{"formula": "IrHf2", "sg": "I4/mmm", "xc": "r2SCAN", "unit cell dimension a [Å]": 3.237, "cell length c [Å]": 10.62, "crystal density [g cm⁻³]": 16.40, "mean nearest-neighbour distance [Å]": 2.826, "shortest interatomic distance d_min [Å]": 2.826}
{"formula": "Mo6W", "sg": "I4/mmm", "case": "niobium at the molybdenum position (NbMo) (site 3 of 3), 8.33% Nb", "xc": "r2SCAN", "unit cell dimension a [Å]": 3.163, "cell length c [Å]": 22.16, "doped-site bond distance d_avg, averaged over the 8 nearest neighbours [Å]": 2.756, "volume change per atom [%]": 0.996}
{"formula": "Sn2CdTe3", "sg": "I4/mmm", "xc": "r2SCAN", "unit cell dimension a [Å]": 4.441, "cell length c [Å]": 18.76, "crystal density [g cm⁻³]": 6.578, "mean nearest-neighbour distance [Å]": 3.078, "shortest interatomic distance d_min [Å]": 3.063}
{"formula": "TaNb2Mo3", "sg": "P4/mmm", "case": "V substituting for Nb, 1 in 8", "xc": "r2SCAN", "unit cell dimension a [Å]": 3.207, "cell length c [Å]": 9.616, "doped-site bond distance d_avg, averaged over the 8 nearest neighbours [Å]": 2.748, "volume change per atom [%]": -1.113}
{"formula": "ordered In0.5Ga1.5NSb", "sg": "C2", "case": "zinc at the indium position (ZnIn), 1 in 4", "xc": "r2SCAN", "unit cell dimension a [Å]": 11.54, "unit-cell edge length b [Å]": 5.387, "cell length c [Å]": 5.497, "doped-site bond distance d_avg, averaged over the 2 nearest neighbours [Å]": 2.075, "volume change per atom [%]": -1.546}
{"formula": "chalcopyrite silver aluminum telluride", "case": "rhodium at the aluminum position (RhAl), 1 in 8", "xc": "r2SCAN", "unit cell dimension a [Å]": 6.340, "cell length c [Å]": 12.15, "doped-site bond distance d_avg, averaged over the 4 nearest neighbours [Å]": 2.593, "volume change per atom [%]": -0.676}
{"formula": "Bi2In3Ba2", "sg": "C2/m", "xc": "PBEsol", "unit cell dimension a [Å]": 12.00, "unit-cell edge length b [Å]": 5.276, "cell length c [Å]": 7.550, "crystal density [g cm⁻³]": 7.500, "mean nearest-neighbour distance [Å]": 3.173, "lattice parameter β (conventional cell) [degrees]": 106.1}
{"formula": "PdCu4In", "sg": "F-43m", "case": "Mg substituting for In, 1 in 4", "xc": "r2SCAN", "unit cell dimension a [Å]": 6.858, "doped-site bond distance d_avg, averaged over the 16 nearest neighbours [Å]": 2.865, "volume change per atom [%]": -0.527}
{"formula": "orthorhombic tungsten diphosphide", "case": "antimony at the tungsten position (SbW), 1 in 12", "xc": "PBEsol", "unit cell dimension a [Å]": 3.200, "unit-cell edge length b [Å]": 11.19, "cell length c [Å]": 4.989, "doped-site bond distance d_avg, averaged over the 7 nearest neighbours [Å]": 2.680, "volume change per atom [%]": 2.893}
{"formula": "Rh3Mn2Sb", "sg": "P-3m1", "case": "iron at the manganese position (FeMn), 1 in 12", "xc": "PBEsol", "unit cell dimension a [Å]": 4.339, "cell length c [Å]": 5.357, "doped-site bond distance d_avg, averaged over the 14 nearest neighbours [Å]": 2.822, "volume change per atom [%]": -0.139}
{"formula": "SnGe11", "sg": "P1", "case": "antimony at the germanium position (SbGe) (site 9 of 11), 1 in 33", "xc": "r2SCAN", "unit cell dimension a [Å]": 4.096, "unit-cell edge length b [Å]": 8.199, "cell length c [Å]": 9.161, "doped-site bond distance d_avg, averaged over the 4 nearest neighbours [Å]": 2.676, "volume change per atom [%]": 2.115}
{"formula": "zinc-blende InAs", "sg": "F-43m", "case": "Re substituting for In, 12.5% Re", "xc": "r2SCAN", "unit cell dimension a [Å]": 6.054, "doped-site bond distance d_avg, averaged over the 4 nearest neighbours [Å]": 2.426}
{"formula": "Sn4AgRu", "sg": "Fmmm", "xc": "r2SCAN", "unit cell dimension a [Å]": 9.459, "unit-cell edge length b [Å]": 9.478, "cell length c [Å]": 11.46}
{"formula": "Pd2Co3", "sg": "P-6m2", "case": "iridium at the cobalt position (IrCo) (site 2 of 4), 16.7% Ir", "xc": "r2SCAN", "unit cell dimension a [Å]": 2.660, "cell length c [Å]": 21.20, "doped-site bond distance d_avg, averaged over the 12 nearest neighbours [Å]": 2.714, "volume change per atom [%]": 2.410}
{"formula": "Sr2GeSe4", "sg": "Ama2", "xc": "HSE06", "unit cell dimension a [Å]": 10.39, "unit-cell edge length b [Å]": 10.70, "cell length c [Å]": 7.452, "lab value": "a = 10.284, b = 10.543, c = 7.411 Å (diffraction, on the paper's own axes)"}
{"formula": "Pt2SrO6", "sg": "P-31m", "xc": "r2SCAN", "unit cell dimension a [Å]": 5.271, "cell length c [Å]": 5.299}
{"formula": "ZnHg2Cd3Te6", "sg": "P1", "xc": "PBEsol", "unit cell dimension a [Å]": 4.539, "unit-cell edge length b [Å]": 9.100, "cell length c [Å]": 10.15}
{"formula": "W3S4Se2", "sg": "Amm2", "xc": "rev-vdW-DF2", "unit cell dimension a [Å]": 19.53, "unit-cell edge length b [Å]": 3.212, "cell length c [Å]": 5.561, "crystal density [g cm⁻³]": 7.975, "mean nearest-neighbour distance [Å]": 2.460, "mean nearest-neighbour (NN) distance of selenium for a coordination number of 3 [Å]": 2.530}
{"formula": "Mo2Si3C5", "sg": "Cm", "xc": "r2SCAN", "unit cell dimension a [Å]": 5.696, "unit-cell edge length b [Å]": 15.28, "cell length c [Å]": 3.179}
{"formula": "In5Hf4Sc", "sg": "P4/mmm", "xc": "r2SCAN", "unit cell dimension a [Å]": 3.112, "cell length c [Å]": 22.13}
{"formula": "Bi2Au3KRb2", "sg": "R-3m", "xc": "r2SCAN", "unit cell dimension a [Å]": 6.488, "cell length c [Å]": 22.27}
{"formula": "Ni2PdSc", "sg": "P4/mmm", "xc": "PBEsol", "unit cell dimension a [Å]": 3.773, "cell length c [Å]": 3.731}
{"formula": "FeSc2SrO6", "sg": "R-3", "xc": "r2SCAN", "unit cell dimension a [Å]": 5.637, "cell length c [Å]": 14.00}
{"formula": "La5SiTe4", "sg": "I4/m", "xc": "r2SCAN", "unit cell dimension a [Å]": 10.22, "cell length c [Å]": 6.447}